First-principles data

formula	space group	system	method	volume [Å³ per atom]	observed
hexagonal Al1 C2 Cd1 Ti4	P-6m2	biaxially strained by -0.8% in the (10-10) plane	PET-OMAD-S (machine-learned potential)	13.9	-
zinc-blende cadmium(II) selenide	F-43m	biaxially strained by -1% in the (001) plane	r²SCAN+rVV10	28.4	unstrained CdSe (P63mc): volume = 28.05 Å³/atom (diffraction)
tetragonal In6 La1 Li1	P4/mmm	under uniaxial strain of +3% in the [110] direction	MACE-MPA-0 (machine-learned potential)	25.9	-
rock-salt vanadium(IV) carbide	-	at p = 5 GPa	DFT-PBEsol	8.6	VC (Fm-3m) at ambient pressure: volume = 9.14 Å³/atom (diffraction)
hexagonal Sn1 Ti12 Tl1 Zn2	P-6m2	-	DFT-r2SCAN	17.1	-
Ac3Si	P63/mmc	-	DFT-PBEsol	32.5	-
orthorhombic N3 Nb1 Ta1 Ti1	Imm2	-	DFT-PBEsol	10.1	-
tetragonal dizirconium silicide (Zr2Si)	I4/mcm	biaxially strained by +4.5% in the (001) plane	DFT-PBEsol	20.1	unstrained Zr2Si (I4/mcm): volume = 19.29 Å³/atom (diffraction)
orthorhombic platinum monosilicide	Pnma	-	DFT (LDA)	14.8	volume = 14.79 Å³/atom (diffraction)
tetragonal NbRu	-	-	DFT-PBEsol	15.5	volume = 15.21 Å³/atom (diffraction)
orthorhombic As2 O1 Si2	Cmc2_1	-	DFT-PBEsol	19.7	-
tetragonal C1 Hf4 P4	I4/mmm	biaxially strained by -1.2% in the (001) plane	DFT-PBEsol	23.1	-
Ge5SiN8	I-4	-1.5% biaxial strain in the (100) plane	PET-OMAD-S+D3(BJ) (machine-learned potential)	10.7	-
tetragonal Hf1 O8 Si1 Zr2	I-42m	-	DFT-PBEsol	10.5	-
trigonal Cd1 S2 Zn1	P3m1	-	MACE-MPA-0 (machine-learned potential)	23.1	-
rhombohedral Al2 Mg3 O6	R3m	biaxially strained by +1.6% in the (0001) plane	PET-MAD-S 1.6 (machine-learned potential)	10.7	-
rhombohedral lead zirconate titanate 50/50 (Pb2ZrTiO6)	R3m	-	DFT-r2SCAN	13.5	-
monoclinic Hf1 Ni1 Si4 Ti2	Pm	-	DFT-PBE	14.8	-
NiFe	Pm-3m	at 7.5 GPa	DFT (LDA)	10.3	NiFe (P4/mmm) at ambient pressure: volume = 11.49 Å³/atom (diffraction)
cubic ferrosoferric oxide (Fe3O4)	Fd-3m	-	DFT-PBEsol	9.3	volume = 10.58 Å³/atom (diffraction)
trigonal Au1 Cu1 Sn2	P-3m1	under uniaxial strain of +3% in the [0001] direction	DFT-PBEsol	20.6	-
titanium(III) nitride (TiN)	-	biaxially strained by +2% in the (110) plane	GFN1-xTB (tight binding)	9.4	unstrained TiN (Fm-3m): volume = 9.49 Å³/atom (diffraction)
trigonal Mg1 O3 Zn2	P-3m1	biaxially strained by +1.5% in the (0001) plane	PBE+D3(BJ)	9.9	-
AgAlS2	P3m1	-1% uniaxial strain along [1-100]	DFT-PBEsol	17.8	unstrained AgAlS2 (P3m1): volume = 18.14 Å³/atom (diffraction)
Bh CoPt	P-6m2	at 8 GPa	DFT-PBEsol	12.7	CoPt (P4/mmm) at ambient pressure: volume = 13.34 Å³/atom (diffraction)
hexagonal tungsten monocarbide	-	-	DFT-r2SCAN	10.4	volume = 10.38 Å³/atom (diffraction)
Ag2La2Si3O10	I4/mmm	-	DFT-PBEsol	10.9	-
monoclinic Al1 Ga1 In2 Mg2 O8	Pm	-	SevenNet-l3i5 (machine-learned potential)	11.8	-
Ta2O5	Cmmm	started as P2/m	WC	13.8	Ta2O5 (Pmmm): volume = 12.73 Å³/atom (diffraction)
orthorhombic C3 Ge1 Pb3 Sn1	Pmm2	-	MACE-MPA-0 (machine-learned potential)	20.7	-
nickel (Ni)	-	-	MACE-MPA-0 (machine-learned potential)	10.9	volume = 10.94 Å³/atom (diffraction)
trigonal Be1 Cd5 Se6	P-3m1	-	DFT-PBEsol	20.9	-